Calculated properties

Compound; Space group; System; Method; Remark; Result; experimental value
θ-Al2O3; -; uniaxial [001] strain of -2%; GGA-PBEsol; -; cell volume per atom 9.4 A^3/atom; unstrained Al2O3 (C2/m): volume = 9.37 Å³/atom (diffraction)
Fe2Co3Ni3; P4mm; -; SevenNet-0 (machine-learned potential); -; B0 153 GPa; -
trigonal PtHfS4; P3m1; -; rev-vdW-DF2; -; B0 42 GPa; -
hexagonal WSSe; P-6m2; -; PBE+D3(BJ); -; formation enthalpy -0.75 eV atom⁻¹; -
SrMn2P2; P-3m1; -; PET-OMat-S (machine-learned potential); -; cell volume per atom 18.2 A^3/atom; -
Pd4GeSi; P-6m2; at 2.5 GPa; AM05; -; density of states within about 0.2 eV of the Fermi energy 0.464 states/eV per atom; -
CdSnBr6; -; sheet, on the lattice of ZnSnBr6; LDA+U; -; harmonic mean of the directional hole effective masses 0.918 mₑ; -
tetragonal NiNd2O4; I4/mmm; -2% isotropic strain within the (110) plane; LAK; doubtful: the cells may be in different spin or electronic states, so their differences needn't come from the stated change; "density of states within about 0.2 eV of the Fermi energy 0.534 states/eV per atom; spin polarisation of the electronic states near the Fermi level 97.65 %"; -